[DFT (PBEsol)] In₅GaP₂As₄ (P3m1, trigonal), neutral missing indium atom (v_In) (site 5 of 5), 48-atom supercell, referenced to the pure elements (remark: doubtful): defect formation energy = 2.89 eV
[DFT (r2SCAN)] Zr₂Ni₂Ag (P4/mbm, tetragonal): density of states within about 0.2 eV of the Fermi level = 0.729 states/eV per atom
[HISS] Ni₂Mo₃O₈ (P6₃mc, hexagonal): calculated widest gap near the Fermi level = 3.500 eV, calculated gap between filled and empty levels = 3.500 eV, largest spin moment on one atom = 1.772 μB [lab value: band gap = 1.7 eV (polar hexagonal A2Mo3O8 (kamiokite type), single crystal, optical transmittance), ordered moment = 1.47 μB (hexagonal, polar honeycomb M2Mo3O8 type, single crystal, for Ni, 2 K, single-crystal neutron diffraction)]
[DFT (r2SCAN)] ordered MgHf₀.₅Ti₀.₅N₂ (P2/m, monoclinic), neutral missing magnesium atom (v_Mg) (site 1 of 2), supercell of 32 atoms (remark: doubtful): net spin moment of the cell = 0.357 μB, largest spin moment on one atom = 0.055 μB
[DFT (r2SCAN)] ramsdellite-type TiO₂, substitutional lutetium on the titanium site (Lu_Ti), sublattice concentration 1/8: net spin moment of the cell = 1 μB, largest spin moment on one atom = 0.663 μB
[PET-OMat-S (machine-learned potential)] HfSiC₂ (Pmc2₁, orthorhombic) (remark: doubtful: the cell is unstable against strain in DFT): shear modulus (Hill average) = 63.62 GPa, Young's modulus (Hill average) = 169.8 GPa, Poisson's ratio (Hill average) = 0.334, longitudinal speed of sound in a polycrystal = 5.842 km/s, transverse speed of sound in a polycrystal = 2.915 km/s, elastic Debye temperature = 416.4 K
[MS-PBEl] Mg₃Si₂ (P4₃2₁2, tetragonal), (100) slab, slab thickness = 10.4 Å: calculated band gap = 0.00 eV
[hybrid DFT (HSE06)] gamma-TiAl (P4/mmm, tetragonal), substitutional arsenic on the aluminum site (As_Al), doped with 12.5% arsenic: density of states within about 0.4 eV of the Fermi level = 0.499 states/eV per atom
[DFT-LDA] wurtzite CdS, substitutional rhenium on the cadmium site (Re_Cd), sublattice concentration 1/18 (remark: doubtful: it includes the strain energy of another functional's geometry): substitution energy = 4.21 eV
[DFT (PBEsol)] AuCu₅, (101̄0) slab, ~12 Å thick ({11-20} of the parent hexagonal lattice): lattice constant a = 4.234 Å, lattice constant b = 4.498 Å, mean distance to the nearest neighbour = 2.498 Å, height between the outermost atoms = 10.18 Å
[hybrid DFT (HSE06)] Y₃Se₂ (P3̄m1, trigonal), substitutional tellurium on the selenium site (Te_Se), sublattice concentration 1/14: density of states within about 0.4 eV of the Fermi level = 0.572 states/eV per atom
[MS1] NbVO₅ (P2₁/m, monoclinic): hole mass (harmonic mean over directions) = 2.136 m_e
[HISS] MgSnZn₂O₄ (Cm, monoclinic), neutral missing zinc atom (v_Zn) (site 2 of 2), supercell of 32 atoms: calculated widest gap near the Fermi level = 3.152 eV, calculated gap between filled and empty levels = 3.152 eV
[DFT (r2SCAN)] Ni₂AuIn₂ (P4/mbm, tetragonal), (101) slab, slab thickness = 12.0 Å: density of states within about 0.2 eV of the Fermi level = 0.566 states/eV per atom
[r2SCAN+D3(BJ)] AuTe₂Br (P1, triclinic): shear modulus (Hill average) = 9.46 GPa, Young's modulus (Hill average) = 26.12 GPa, Poisson's ratio (Hill average) = 0.380
[r2SCAN+D3(BJ)] RhSbSe₄ (C2/m, monoclinic), two-dimensional structure, 2 ML: calculated band gap = 0.84 eV
[DFT (PBEsol)] CsEuS₂ (R3̄m, rhombohedral): calculated band gap = 0.00 eV
[DFT (PBEsol)] Hf₂Ta₃VC₆ (C2/m, monoclinic), (100) slab, slab thickness = 4.7 Å: work function = 3.76 eV
[DFT (r2SCAN)] Pb₃Hg₃SeS₅ (Cm, monoclinic): mean electron mass = 0.34 electron masses
[HSE06+D3(BJ)] RbNbOBr₄ (C2, monoclinic), substitutional barium on the rubidium site (Ba_Rb), sublattice concentration 1/4: calculated widest gap near the Fermi level = 2.019 eV, calculated gap between filled and empty levels = 0.000 eV, net spin moment of the cell = 1 μB, largest spin moment on one atom = 0.225 μB
[DFT (PBEsol)] FeB2, (10-10) film, about 10 Å thick: density of states within about 0.2 eV of the Fermi level = 0.402 states/eV per atom, spin polarisation near the Fermi level = -8.10 %, largest spin moment on one atom = 0.796 μB
[evGW0@r2SCAN] beta-SeO₂: calculated widest gap near the Fermi level = 5.923 eV, calculated gap between filled and empty levels = 5.923 eV
[hybrid DFT (HSE06)] Pt5Al (C2/m), (110) surface, 10.9 Å film: calculated band gap = 0.00 eV
[N12] AgAuS2 (C2/m), neutral Ag interstitial, 36-atom cell, from the pure elements (remark: doubtful: it includes the strain energy of another functional's geometry): defect formation energy = 0.59 eV